DFT-r2SCAN gives ordered W0.625Mo0.375 in P4/mmm a volume of 15.8 Å³ per atom.
In experiments on MnO (Fm-3m), the volume is 10.98 Å³/atom (diffraction). r2SCAN+U gives rock-salt MnO a volume of 10.9 Å³ per atom.